| crystal | symmetry | system | method | remark | result | lab value |
|---|---|---|---|---|---|---|
| Ga8Se5S3 | P3m1 | -3% (0001) biaxial strain | LDA | - | theoretical E_gap 1.30 eV | - |
| CoNi4Si10 | R-3m | +1% uniaxial strain along [0001] | MACE-MPA-0 (machine-learned potential) | - | total energy per atom referenced to zero strain 0.716 meV/atom; uniaxial stress (+ tensile, − compressive) 1.715 GPa | - |
| orthorhombic NbKO3 | - | [001], [010] shear strain component = +1.5% | GW (G0W0 from PBE) | - | theoretical E_gap 3.50 eV | - |
| Fe4HfY | F-43m | same cell size and shape as ScHfFe4 | PBEsol | - | net magnetic moment μ 0.92 Bohr magnetons per atom | - |
| TiHfPb2O6 | P4/mmm | - | PBE | doubtful | ⟨d_NN⟩ (Hf site, 6-fold coordination) 2.075 Å | - |
| Ti4CdSnC2 | P-6m2 | +2.4% biaxial strain in the (0001) plane, other dimensions held | PBE | - | near-Fermi-level density of states (DOS, window half-width ≈ 0.2 eV) 0.424 states/eV per atom | - |
| 3C-SiC | - | +1% (111) biaxial strain | PBEsol | - | cell volume per atom 10.5 Å³/atom | unstrained SiC (F-43m): volume 10.35 Å³/atom (diffraction) |
| Cu4Ni13Tm6 | Im-3m | - | PBE | - | length of lattice vector a 8.809 Å | - |
| BiSnSbTe4 | - | sheet, uniaxial strain of +1% in the sheet plane, transverse to the shortest primitive vector | PBE | - | orientationally averaged effective hole mass (harmonic average) 0.760 m_e; total energy per atom referenced to zero strain 0.517 meV/atom; σ_2D (uniaxial, tensile positive) 0.700 N/m | - |
| Al3PAs2 | P3m1 | - | PET-MAD-S 1.6 (machine-learned potential) | - | stiffness matrix element C44 36.91 GPa; isotropic Poisson ratio (VRH) 0.254; calculated Vickers hardness (empirical relation) 6.347 GPa; v_L (polycrystal) 6.236 km/s; transverse elastic wave velocity in the polycrystal 3.581 km/s; elastic Debye temperature θ_D 422.0 K | - |
| Ruddlesden-Popper SnBa2O4 | I4/mmm | -2.4% (001) biaxial strain | vdW-DF-C09 | without LO-TO splitting | ω_max(Γ) 713 cm^-1 | - |
| PAsO4 | Pnma | -1% (100) biaxial strain | PET-MAD-S 1.6+D3(BJ) (machine-learned potential) | - | cell volume per atom 12.3 Å³/atom | unstrained PAsO4 (Pnma): volume 12.71 Å³/atom (diffraction) |
| GeSi2O6 | C222 | +3% strain along the [001] axis, no transverse cell relaxation | PBEsol | - | electron band mass 0.53 m_e | - |
| B2 RuAl | Pm-3m | - | LDA (VWN) | - | near-Fermi-level density of states (DOS, window half-width ≈ 0.2 eV) 0.777 states/eV per atom; average Fermi velocity 5.678 10⁵ m/s | - |
| Zr3Si5C8 | P-4 | - | rSCAN | - | orientationally averaged effective hole mass (harmonic average) 0.815 m_e | - |
| Nb2Zr2HfN5 | R3m | -0.8% (0001) biaxial strain | optB86b-vdW | - | near-Fermi-level density of states (DOS, window half-width ≈ 0.2 eV) 0.348 states/eV per atom | - |
| Cd2SbNbAs4 | Pmm2 | - | r2SCAN | - | crystal density 5.415 g/cm³; average nearest-neighbor distance 2.566 Å; length of lattice vector a 4.255 Å; lattice parameter b 8.827 Å; cell length c 6.035 Å; ⟨d_NN⟩ (Nb site, 4-fold coordination) 2.470 Å | - |
| TiO2 | Fd-3m | - | GW (G0W0 from PBE) | - | theoretical E_g (direct) 5.633 eV | TiO2 (anatase, I41/amd): smallest direct gap 3.5 eV |
| InSe | F-43m | - | RPBE+D3 | - | formation energy from the elements -0.31 eV per atom | InSe (phase not stated): formation enthalpy -0.6115 eV/atom (298.15 K) |
| Co6FeMn | P4/mmm | - | PBEsol | doubtful | crystal density 9.264 g/cm³; average nearest-neighbor distance 2.440 Å; ⟨d_NN⟩ (Co site, 12-fold coordination) 2.450 Å | - |
| GeHf2N4 | I-42d | - | PBE | - | orientationally averaged effective hole mass (harmonic average) 0.749 m_e; shear modulus (VRH average) 69.06 GPa; Hill-averaged Young's modulus 179.2 GPa; stiffness matrix element C11 229.0 GPa; stiffness matrix element C12 141.9 GPa | - |
| AuCo2 | I4/mmm | - | PBE | - | near-Fermi-level density of states (DOS, window half-width ≈ 0.2 eV) 0.872 states/eV per atom; average Fermi velocity 3.457 10⁵ m/s; degree of spin polarisation around E_F -66.99 %; shear modulus (VRH average) 58.60 GPa; Hill-averaged Young's modulus 157.4 GPa; stiffness matrix element C11 245.0 GPa | - |
| MnCuRbS2 | I-4m2 | -3% (001) biaxial strain | PBE | - | electron band mass 1.81 m_e | - |
| NiPtSi2 | Pmn2_1 | +2.25% uniaxial deformation along [010] | PBE | - | theoretical E_gap 0.00 eV | - |
| GaAl2Sc3N6 | C2/m | - | HSE06 | - | theoretical E_gap 1.89 eV | - |
| BaSbBr | Fmmm | - | SevenNet-0 (machine-learned potential) | - | cell volume per atom 38.9 Å³/atom | - |
| Ge13Sn3 | Cm | - | PBE | doubtful: it includes the strain energy of another functional's geometry | formation energy from the elements 0.07 eV per atom | - |
| AlB5N6 | Amm2 | at 6 GPa | rev-vdW-DF2 | doubtful | orientationally averaged effective hole mass (harmonic average) 1.142 m_e | - |
| NbPbAsO6 | P312 | - | PBE | - | cell volume per atom 14.2 Å³/atom | - |
| cubic TlI | - | - | r2SCAN | - | cell volume per atom 38.3 Å³/atom | volume 36.99 Å³/atom (diffraction) |
| vacancy-ordered double perovskite PtCs2I6 | - | - | PBEsol | - | crystal density 5.661 g/cm³; average nearest-neighbor distance 2.968 Å; length of lattice vector a 11.28 Å; mean first-shell distance at the I site 2.676 Å | a = 11.361 Å (diffraction) |
| LiAsO2 | P3m1 | on the lattice of LiSbO2 | PBE+D3(BJ) | - | theoretical E_g (direct) 2.148 eV | - |